First-principles data

HISS run on ZnZrF6 (R-3, No. 148) finished: calculated bandgap energy = 9.9 eV
GGA-PBEsol run on Be2Zn2TeSe3 (Pm), +1% biaxial strain in the (100) plane finished: calculated bandgap energy = 1.4 eV
DFT-LDA run on AgZnVO4 (I-4, No. 82), biaxial ε∥ = +1.6%, (100) plane finished: calculated bandgap energy = 1.9 eV
r²SCANh run on CsTlSnCl5Br (Imm2, No. 44) finished: calculated bandgap energy = 3.4 eV
DFT-LDA run on ScLiGa2 (R-3m, No. 166) finished: calculated bandgap energy = 0.0 eV
r²SCAN run on CaGe2O5 (P-1, No. 2), biaxial ε∥ = -1%, (100) plane finished: calculated bandgap energy = 3.6 eV
BLYP run on hcp Sc (P63/mmc) finished: calculated bandgap energy = 0.0 eV [observed: band gap = 0 eV (a metal, no gap)]
DD-RSH-CAM run on CaO2 (C2/c) finished: calculated bandgap energy = 7.8 eV
DD-RSH-CAM run on Na2TeI6 (P-31m, No. 162) finished: calculated bandgap energy = 3.3 eV
HSE run on CdHg4Te5 (I-4, No. 82) finished: calculated bandgap energy = 0.2 eV [observed: CdHg4Te5 (alloy, F-43m): band gap = 0.15 eV (295 K, standard empirical value)]
HSE run on Ba3Lu4O9 (R32) finished: calculated bandgap energy = 4.7 eV [observed: Ba3Lu4O9 (R3): band gap = 5.64 eV (powder, diffuse reflectance)]
HSE12s+SOC run on In3Al4As7 (R3m) finished: calculated bandgap energy = 1.4 eV